crystal; symmetry; system; functional; remark; cell volume per atom [Å^3/atom]; expt.
K2Sb2SSe3; P1; -; r2SCAN meta-GGA; -; 32.6; -
Al3PAs2; I-4m2; -; PET-OMat-S (machine-learned potential); -; 22.6; -
GeSiC; Ima2; at 3 GPa; r2SCAN meta-GGA; -; 13.3; -
TiPdGe; Pnma; pressurized to 5 GPa; r2SCAN meta-GGA; -; 15.1; TiPdGe (P-62m) at ambient pressure: volume 15.52 Å³/atom (293 K, diffraction)
CaSnC2O6; R-3; (0001) biaxial strain, ε = +1.5%; DFT-LDA; -; 12.5; -
Nb2InO6; C2/m; at 16 GPa; SevenNet-0 (machine-learned potential); -; 11.9; -
TiNb3S8; P-3m1; (0001) biaxial strain, ε = -2%; r2SCAN+D3(BJ); -; 18.6; -
Mg5Zn; Amm2; (100) biaxial strain, ε = +2%; PET-OMAD-S (machine-learned potential); -; 21.2; -
Zn8Se3Te5; P3m1; -; Stillinger-Weber (force field); -; 26.3; -
Sc5Ag4Zn; P4/mmm; -; PET-OMAD-S (machine-learned potential); -; 19.0; -
BaCaNH; P63mc; +2.4% uniaxial strain parallel to [0001]; r2SCAN meta-GGA; -; 19.6; -
K4CdZnSn2; Cm; -; PET-OMAD-S (machine-learned potential); -; 35.4; -
LaY2RhPd2Al3; Amm2; -1.5% uniaxial strain along [001]; r2SCAN meta-GGA; -; 20.3; -
PdCuSn4; P4/mmm; +0.75% uniaxial strain parallel to [001]; r2SCAN+SOC; -; 22.4; -
MnCo4Al2Ga; Pmmm; -; DFT (PBEsol); -; 11.3; -
C50H60N4S2; P-1; -; rVV10; doubtful: the cell isn't fully relaxed; 9.0; volume 9.71 Å³/atom (293 K, diffraction)